DFT results

Formula, Symmetry, System, experiment, Functional, Result
Rb2CaTiO4, I-4, -, -, r2SCAN, magnetic moment 0.00 μB/atom
Ba3ZrO5, Pmm2, -, -, r2SCAN, energy above the convex hull of competing phases 15 meV/atom
calcium selenite, P21/m, -, -, r²SCAN+rVV10, atomic volume 13.5 A^3/atom
SbBrF2, Ama2, -, -, HSE06, theoretical band gap 4.28 eV
K2TlAsS3, Cm, start: r²SCAN, -, GW (G0W0@r²SCAN), theoretical band gap 3.43 eV
LaAl2C2, P-3m1, -, -, r2SCAN, room-temperature resistivity 25.3 uOhm cm
chromium thiophosphate, C2/m, -, optical gap 1.4 eV (optical absorption edge), r²SCAN+rVV10, theoretical minimum direct band gap 1.34 eV
LaBiI2F, P-3m1, -, -, r2SCAN, theoretical density 6.00 g/cm^3; energy above the convex hull of competing phases 15 meV/atom; cohesion energy 4.07 eV per atom
sodium bromite, C2/c, -, -, r2SCAN, theoretical density 3.61 g/cm^3; energy above the convex hull of competing phases 276 meV/atom; cohesion energy 2.66 eV per atom
barium hafnium sulfide, Pnma, -, -, r²SCAN+rVV10, hole effective mass in the heaviest direction 1.59 m_e; splitting between the top two valence bands at the VBM 0.04 eV; minimum CB to CB+1 separation ΔE_min around the CBM 0.03 eV; minimum splitting between the top two valence bands near the VBM 0.00 eV; abs(Ec↑ − Ec↓) 0.00 eV; magnitude of the exchange splitting of the valence band edge 0.00 eV
CaAuP, P63/mmc, -, -, r2SCAN, theoretical density 7.13 g/cm^3; energy above the convex hull of competing phases -86 meV/atom; cohesion energy 3.98 eV per atom; total DOS at the Fermi energy 0.05 per eV per atom
cesium silver bismuth iodide, I4/m, -, -, r²SCAN+rVV10, static dielectric constant κ 14.6